Calculated properties

[r2SCAN meta-GGA] cubic Pb3Ni3O11 (100) (No. 201), non-spin-polarized: surface energy = 1.06 J/m²
[r2SCAN+U] orthorhombic Mg2CoO4 (No. 65): bulk modulus = 137 GPa
[r2SCAN+rVV10] rhombohedral BiCuO2 (No. 166): energy of formation = -0.90 eV per atom
[r2SCAN+U] perovskite CaMnO3 (No. 62): bulk modulus = 194 GPa [observed: bulk modulus = 171 GPa (orthorhombic perovskite, powder, angle-dispersive XRD under pressure)]
[r2SCAN meta-GGA] tetragonal Mn2Fe2Co (No. 139): largest atomic moment = 3.36 μB, magnetisation = 0.00 T, size of the spin polarisation at Fermi level = 0.00 %, lead of parallel spins over the best other order = -85.3 meV per magnetic atom
[r2SCAN+rVV10] monoclinic SnMoO5 (No. 15): density = 4.44 g/cm³, energy above competing phases = 132 meV/atom, cohesive energy = 5.29 eV/atom
[r2SCAN+DMFT at 600 K] Al3MoO6 (Pna21), double counting: following, bands: r2scan, kelvin: 600: magnetic ions' share of the states at the poorer edge of the gap by DMFT, taken as 0 if there is no gap or a wide band sets it = 89 %
[r2SCAN meta-GGA] Nb4Tc2O15 (C2/c): largest atomic moment = 0.57 μB, magnetisation = 0.00 T, lead of parallel spins over the best other order = -28 meV per magnetic atom
[r2SCAN meta-GGA] Th2ZrNbSb2 (Immm): density = 9.40 g/cm³, energy above competing phases = 63 meV/atom, cohesive energy = 5.55 eV/atom, states at Fermi level = 0.58 per eV per atom
[r2SCAN meta-GGA] LaMnNi2 (P4/mmm): energy of formation = -0.07 eV per atom
[r2SCAN+U] hexagonal FeIn2Al2O6N (No. 186): computed band gap = 1.74 eV
[r2SCAN meta-GGA] cubic Fe3Al3Ge4 (No. 229): shear modulus = 56 GPa, Young's modulus = 141 GPa
[a test of r2SCAN+U's magnetic order (no splitting calculated)] Ni2IrO4 (Immm) (remark: not an altermagnet): mean altermagnetic splitting in HSE06 = 0.000 eV
[r2SCAN meta-GGA] rhombohedral ordered PaSe0.8S0.2 (No. 166), non-spin-polarized: energy of formation = -1.40 eV per atom
[r2SCAN with the coupling to phonons] tetragonal Pd8Pb (No. 139): Sommerfeld coefficient γ in r2SCAN = 32.74 mJ/(mol K²)
[r2SCAN meta-GGA] tetragonal BaIn2Se4 (No. 97): density = 5.08 g/cm³, cohesive energy = 3.66 eV/atom